Computed values

Th₂YSiN₅ (space group Pna2₁, No. 33) by r2SCAN meta-GGA → total magnetic moment per atom 0.0 Bohr magnetons per atom
Ga₂Sr₃P₄ (space group C2/c, No. 15) by r2SCAN meta-GGA → total magnetic moment per atom 0.0 Bohr magnetons per atom
Ni3FeS4 (space group P-3m1) by r2SCAN meta-GGA → total magnetic moment per atom 0.2 Bohr magnetons per atom
Fe₂NaF₆ (space group C2, No. 5) by r2SCAN+U → total magnetic moment per atom 0.1 Bohr magnetons per atom
Au₃Sr₂P₂I (space group R-3m, No. 166) by DFT (PBE) → total magnetic moment per atom 0.0 Bohr magnetons per atom
TaI₄Br (space group P-1, No. 2) by r2SCAN+rVV10 → total magnetic moment per atom 0.0 Bohr magnetons per atom
AuCsICl₂ (space group I4/mmm, No. 139) by r2SCAN meta-GGA → total magnetic moment per atom 0.0 Bohr magnetons per atom
CrHgK₂F₆ (space group Fm-3m, No. 225) by r2SCAN+U → total magnetic moment per atom 0.4 Bohr magnetons per atom
Cs₂CuCoC₆N₆ (space group Fm-3m, No. 225) by r2SCAN+rVV10 → total magnetic moment per atom 0.0 Bohr magnetons per atom
Na2C2O4 (space group P21/c) by r2SCAN meta-GGA → total magnetic moment per atom 0.0 Bohr magnetons per atom
α-BiLi by r2SCAN meta-GGA → total magnetic moment per atom 0.0 Bohr magnetons per atom
VHfBr₆ (space group P-31m, No. 162) by r2SCAN+rVV10 → total magnetic moment per atom 0.0 Bohr magnetons per atom
Co₃Fe₄ (space group R-3m, No. 166) by r2SCAN meta-GGA → total magnetic moment per atom 2.4 Bohr magnetons per atom
Re₃PN (space group Cmcm, No. 63) by r2SCAN meta-GGA → total magnetic moment per atom 0.0 Bohr magnetons per atom
MgAl2O4 (space group P2/c) by r2SCAN meta-GGA → total magnetic moment per atom 0.0 Bohr magnetons per atom
fluorite-type SnO2 (space group Fm-3m) by HSE06 hybrid DFT → total magnetic moment per atom 0.0 Bohr magnetons per atom
arsenic(III) fluoride (AsF₃) (space group P6₃, No. 173) by r2SCAN+D4 → total magnetic moment per atom 0.0 Bohr magnetons per atom
Sc₆Cu₂S₇ (space group R-3, No. 148) by DFT (PBE) → total magnetic moment per atom 0.0 Bohr magnetons per atom
PdCrO4 (space group Cmmm) by r2SCAN meta-GGA → total magnetic moment per atom 0.0 Bohr magnetons per atom
selenium monosulfide (SeS) (space group C2, No. 5) by r2SCAN meta-GGA → total magnetic moment per atom 0.0 Bohr magnetons per atom
Sn₂CsI₅ (space group P4/mmm, No. 123) by r2SCAN+rVV10 → total magnetic moment per atom 0.0 Bohr magnetons per atom
CuAu3S4 (space group C2/m) by r2SCAN+rVV10 → total magnetic moment per atom 0.0 Bohr magnetons per atom
BeLiAs (space group P6₃/mmc, No. 194) by r2SCAN+rVV10 → total magnetic moment per atom 0.0 Bohr magnetons per atom
CuPS3 (space group C2221) by r2SCANh → total magnetic moment per atom 0.0 Bohr magnetons per atom
NaFeO2 (space group Cc) by r2SCAN+U → total magnetic moment per atom 0.0 Bohr magnetons per atom [experimental value: NaFeO2 (R-3m): saturation moment per atom = 1.25 μB (in a saturating field, pulsed-field magnetization to 25 T)]
Au₄Y₃Gd (space group Im-3m, No. 229) by r2SCAN meta-GGA → total magnetic moment per atom 0.9 Bohr magnetons per atom
Ru₃LiSi₂ (space group I4/mmm, No. 139) by r2SCAN meta-GGA → total magnetic moment per atom 0.0 Bohr magnetons per atom
MoVRbCl₆ (space group P1, No. 1) by r2SCAN+U+rVV10 → total magnetic moment per atom 0.0 Bohr magnetons per atom
BiZrCa (space group P4/nmm, No. 129) by r2SCAN meta-GGA → total magnetic moment per atom 0.0 Bohr magnetons per atom
manganese chromite (MnCr₂O₄) (space group Fd-3m, No. 227) by r2SCAN meta-GGA → total magnetic moment per atom 0.1 Bohr magnetons per atom [experimental value: saturation moment per atom = 0.171 μB (spinel, 4 K)]
Ca4NiCo2O9 (space group P1) by r2SCAN meta-GGA → total magnetic moment per atom 0.0 Bohr magnetons per atom
PbLi₂Rb₂O₄ (space group C2/m, No. 12) by r2SCAN meta-GGA → total magnetic moment per atom 0.0 Bohr magnetons per atom